| Formula | System | Method | Volume [A^3/atom] | experiment |
|---|---|---|---|---|
| alpha-titanium(II) oxide | -2% biaxial strain in the (001) plane | PET-MAD-S 1.6 (machine-learned potential) | 10.4 | unstrained TiO (C2/m): volume 10.80 Å³/atom (diffraction) |